1. rhodium silicide [No. 189]: DFT (r2SCAN) calculated band gap 0.00 eV
2. Al2GaN3 [No. 156]: DFT (r2SCAN) calculated band gap 3.32 eV; vs lab value: Al2GaN3 (alloy, P63mc): band gap = 4.87 eV (film, optical transmittance and reflectance)
3. aluminum thiophosphate [No. 16]: rev-vdW-DF2 calculated band gap 2.38 eV
4. Sn2MgCaO6 [No. 146]: DD-r2SCANH with spin-orbit coupling calculated band gap 5.84 eV
5. Th2ZnSi2 [Immm]: DFT (r2SCAN) calculated band gap 0.00 eV
6. rock-salt LiCl [Fm-3m], start: r²SCAN: GW (G0W0@r2SCAN) calculated band gap 9.66 eV; vs lab value: band gap = 9.4 eV
7. cadmium metasilicate [No. 148]: hybrid DFT (HSE06) calculated band gap 4.19 eV; vs lab value: CdSiO3 (P21/c): band gap = 5.1 eV (powder, 10 K, synchrotron UV-VUV luminescence excitation edge)
8. SnBrCl [No. 62]: hybrid DFT (HSE06) calculated band gap 3.55 eV
9. OsCs2O4 [No. 14]: DFT (r2SCAN) calculated band gap 1.34 eV
10. CdIrKH6 [No. 216]: hybrid DFT (HSE06) calculated band gap 4.62 eV
11. Ar2Hg [No. 164]: hybrid DFT (HSE06) calculated band gap 2.09 eV
12. Ta2Co2NiGe [Cmcm]: DFT (PBEsol) calculated band gap 0.00 eV
13. SnNaP [No. 186]: r2SCAN+rVV10 calculated band gap 0.81 eV; vs lab value: band gap = 0.95 eV (powder, diffuse reflectance)
14. YNaRb2I6 [No. 225]: hybrid DFT (HSE06) calculated band gap 4.13 eV
15. CdSiN2 [I-42d]: hybrid DFT (HSE06) calculated band gap 3.04 eV
16. ReZn2NaN4 [No. 2]: hybrid DFT (HSE06) calculated band gap 3.07 eV
17. AuRbCs [No. 63]: DFT (r2SCAN) calculated band gap 0.00 eV
18. YAgOS [No. 129]: r2SCAN+rVV10 calculated band gap 1.62 eV
19. NaBeBN2 [Ima2]: DFT (r2SCAN) calculated band gap 3.31 eV
20. GeSb2I2 [No. 166]: hybrid DFT (HSE06) calculated band gap 1.18 eV
21. K2LiAlH3F3 [R-3m]: r2SCAN+rVV10 calculated band gap 4.13 eV
22. Rb2LiCuTe2 [P-4m2]: hybrid DFT (HSE06) calculated band gap 2.06 eV
23. Cs2Te3 [No. 71]: hybrid DFT (HSE06) calculated band gap 1.34 eV
24. BaK3HTe2 [No. 107]: hybrid DFT (HSE06) calculated band gap 2.69 eV